Simulation summary

TaW (space group Fd-3m, no. 227); DFT-r2SCAN; E_form: -0.1 eV/atom
Cu4TiTe4 (space group R3m, no. 160); DFT-r2SCAN; magnetic moment: 0.0 μB per atom
Ba3LaAs3 (space group R3c, no. 161); DFT-r2SCAN; ε_∞ (r2SCAN): 9.83
CuFeF5 (space group P-1, no. 2); DFT-PBE; volumetric mass density: 3.92 g/cc; energy above the convex hull of competing phases: 52 meV atom⁻¹; E_coh: 3.88 eV/atom
SrCuSeF (space group P4/nmm, no. 129); DFT-r2SCAN; calculated minimum direct band gap: 1.75 eV [measured: SrCuSeF (P4/nmm): optical gap 2.8 eV (at an unstated temperature, by optical transmission, on a film)]
Ba3SrHfSb2Se3 (space group R3m, no. 160); DFT-HSE06; calculated minimum direct band gap: 0.98 eV; volumetric mass density: 5.73 g/cc; energy above the convex hull of competing phases: 27 meV atom⁻¹
ordered TlIn0.5Ga0.5Te2 (space group I-42m, no. 121); DFT-r2SCAN; E_form: -0.5 eV/atom
CsMoP2O7 (space group P21/c); r2SCAN+U; volumetric mass density: 4.00 g/cc; energy above the convex hull of competing phases: -50 meV atom⁻¹
HfTi2Ni9 (space group P63/mmc); DFT-r2SCAN; volumetric mass density: 9.42 g/cc; energy above the convex hull of competing phases: 17 meV atom⁻¹; E_coh: 5.26 eV/atom; density of states at the Fermi energy: 0.26 per eV per atom
KGdO2 (space group R-3m); r2SCAN+rVV10; volumetric mass density: 5.78 g/cc; energy above the convex hull of competing phases: -159 meV atom⁻¹; E_coh: 5.70 eV/atom [measured: density 5.65 g/cm³ (α-NaFeO2 type, powder, directly measured, not X-ray density)]
CaHfO3 (space group Cmcm); DFT-r2SCAN; magnetic moment: 0.0 μB per atom
Hf(AsO4)Cl (space group P4/nmm, no. 129), gap: HSE06, wavelength: 589, thickness: 500; r2SCAN with independent particles and HSE06's gap, at long wavelengths; zero-frequency IPA refractive index n(0): 1.78; Δn(ω→0) in the IPA: 0.039